Computed values

We ran r2SCAN on YRh6P4 (P-6) and found that its volume is 14.3 Å³ per atom.
We ran r2SCAN+D4 on hexagonal GaTe and found that its volume is 30.7 Å³ per atom. As measured, GaTe (C2/m) has a volume of 29.94 Å³/atom (diffraction).